Computed values

Compound & Symmetry & Case & Theory & Remark & Result & experiment \\
\hline
O32 Ti15 W1 & Fmmm & - & r2SCANh & the magnetic order is undecided & magnetic moment per atom 0.04 μB per atom & - \\
S3 Sb1 Sc1 & Pnma & neutral missing scandium atom (V_Sc) & DFT-r2SCAN & - & net moment change per monovacancy (ΔM_vac) 1 μB & - \\
Cl1 Mn15 S15 Tl1 & R3m & - & DFT-HSE06 & - & volumetric mass density 4.36 g cm⁻³; energy relative to competing phases 124 meV atom⁻¹ & - \\
In2 Mg13 Se14 Te14 Zn13 (10-14) surface & R3 & - & DFT-r2SCAN & may be polar & surface energy per unit area 0.52 J m⁻² & - \\
C2 Pd2 Ti3 & R-3m & - & DFT-r2SCAN & - & elastic shear modulus 93 GPa; Young modulus 239 GPa & - \\
Al1 Cu1 Pd2 & I4/mmm & - & DFT-r2SCAN & - & elastic shear modulus 65 GPa; Young modulus 174 GPa & - \\
BaPd & P63/mmc & (20-21) surface & DFT-r2SCAN & - & vacuum work function 2.25 eV & - \\
Al1 Lu1 O3 & P6_3/mmc & - & DFT-HSE06 & - & computed bandgap 5.30 eV & - \\
Al2 Mg1 O6 Ti1 & R3 & - & r2SCAN+U & - & computed bandgap 4.10 eV & - \\
Be2 Mg2 Se1 Te3 & C2 & - & DFT-HSE06 & - & computed bandgap 2.81 eV & - \\
chalcopyrite LiAlTe2 (110) surface & - & against: water & band alignment (HSE06, as a correction to r2SCAN+rVV10) & - & HER driving force of conduction-band electrons at pH 7 from HSE06 0.86 eV; E(O₂/H₂O) − E_V (HSE06, pH 7) 0.85 eV; HSE06 limiting driving force for water splitting at pH 7 on the most stable surface 0.85 eV & - \\
haydeeite (Cu3Mg(OH)6Cl2) & - & - & r2SCAN+U+rVV10 & - & average volume per atom 10.6 Å^3/atom & volume = 10.88 Å³/atom (293 K, diffraction) \\
AgAlTe2 & I-42d & - & HSE06 with spin-orbit coupling & - & minimum direct gap minus fundamental gap from HSE06 with spin-orbit coupling 0.00 eV; HSE06 band gap reduction due to spin-orbit coupling 0.20 eV & - \\
Hf3PdSb7 & Pnma & - & DFT-r2SCAN & - & formation energy from the elements -0.47 eV atom⁻¹ & - \\
Fe1 Si1 Y1 & Pnma & - & DFT-r2SCAN & - & volumetric mass density 5.31 g cm⁻³; energy relative to competing phases 79 meV atom⁻¹; cohesive energy 5.01 eV atom⁻¹; D(E_F) 0.39 per eV per atom & - \\
La2 O4 Rh1 & Cmce & - & DFT-r2SCAN & the magnetic order is undecided & maximum local moment m_max 0.64 μB; spontaneous magnetization 0.11 T; FM stabilisation energy against the most favourable competing order 0.0 meV per magnetic atom & - \\